First-principles data

Compound & Symmetry & Case & Method & Remark & Result & observed \\
\hline
layered LiNbO$_{2}$ & - & under biaxial strain of +2% in the (10-10) plane, other dimensions fixed & HSE06 & without LO-TO splitting & highest optical phonon frequency at Γ 713 1/cm & - \\
Mg$_{3}$SSe$_{2}$ & Immm, no. 71 & - & PBEsol+D3(BJ) & - & ΔH$_{f}$ -1.46 eV atom⁻¹ & - \\
ordered InP$_{0.5}$As$_{0.5}$ & R-3m, no. 166 & - & r²SCAN & - & ΔH$_{f}$ -0.23 eV atom⁻¹ & - \\
Cs$_{2}$AgCl$_{7}$ & I4/mmm, no. 139 & - & MACE-MPA-0 (machine-learned potential) & without LO-TO splitting & highest optical phonon frequency at Γ 333 1/cm & - \\
GaBP2 & R3m & - & r²SCAN & - & hole eff. mass (directional harmonic avg.) 0.259 m_e & - \\
NaLi2BrI2 & I4/mmm & - & r²SCAN & - & theoretical E$_{gap}$ 4.79 eV & - \\
Ca$_{2}$AuP & Fm-3m, no. 225 & - & M11-L & - & CBM effective mass 0.27 m_e & - \\
RbTlI$_{2}$ & R3m, no. 160 & - & r²SCAN & - & a-axis lattice constant 4.995 Å; lattice parameter c 26.28 Å; theoretical density 4.770 g cm⁻³; average nearest-neighbor distance 3.582 Å & - \\
Na2HfCl2Br4 & C2/m & - & r²SCAN & without LO-TO splitting & highest optical phonon frequency at Γ 289 1/cm & - \\
CdRu$_3$SiGe & #139 & - & PBEsol & - & C33 281.4 GPa; C44 68.40 GPa; polycrystalline Poisson's ratio ν (Hill average) 0.328; longitudinal wave velocity of the polycrystalline aggregate 5.533 km/s; transverse sound velocity v$_{t}$ of the polycrystalline aggregate 2.799 km/s; θ$_{D}$ from elastic constants 387.9 K & - \\
Cd$_{2}$AsI & I-42d, no. 122 & - & HSE06 & - & theoretical E$_{gap}$ 1.46 eV & - \\
NbTiC2 & P4/mmm & - & HSE06 & - & theoretical E$_{gap}$ 0.00 eV & - \\
Ta4GeSn3 & P-43m & - & PBEsol & - & volume 28.6 Å^3/atom & - \\
Mg2Y & Fd-3m & - & HSE12s & without LO-TO splitting & highest optical phonon frequency at Γ 334 1/cm & - \\
6H-ZnS & P63mc & - & r²SCAN & without LO-TO splitting & highest optical phonon frequency at Γ 341 1/cm & ZnS (F-43m): highest zone-centre phonon = 277 cm⁻¹ (Raman scattering at room temperature) \\
NiSiGe & Pmn21 & - & HSE06 & - & bulk modulus 130 GPa & - \\
CuInSSe & I2$_{1}$2$_{1}$2$_{1}$, no. 24 & -2.25% [001] uniaxial strain & r²SCAN & - & largest In–ligand distance in the first coordination shell 2.592 Å; mean transverse strain ε$_{trans}$ 0.900 % & - \\
ordered Mg$_{1.5}$Zn$_{0.5}$YSi$_{2}$ & Fmmm, no. 69 & - & PBEsol & - & transverse sound velocity v$_{t}$ of the polycrystalline aggregate 3.458 km/s; θ$_{D}$ from elastic constants 428.9 K & - \\
RbBaBi & P63/mmc & - & HSE06 & - & theoretical minimum direct band gap 0.429 eV & - \\
HfTeSe & C2/m, no. 12 & - & rVV10 & - & volume 28.8 Å^3/atom & - \\
HfVN$_{2}$ & P-6, no. 174 & - & PBEsol & - & volume 10.1 Å^3/atom & - \\
AgCu$_{2}$ & I4/mmm, no. 139 & - & EAM (force field) & doubtful: it relaxed to a cell whose proportions differ from the given one's by over 8% & volume 14.0 Å^3/atom & - \\
VRu$_{2}$Ga & Fm-3m, no. 225 & - & PBEsol & - & density of states N(E) averaged over approximately E$_{F}$ ± 0.2 eV 0.211 states/eV per atom; mean Fermi speed 4.066 10⁵ m/s & - \\
ordered AlAs$_{0.5}$Sb$_{0.5}$ & Pmn2$_{1}$, no. 31 & under 6 GPa pressure & DSH & - & theoretical minimum direct band gap 1.373 eV & - \\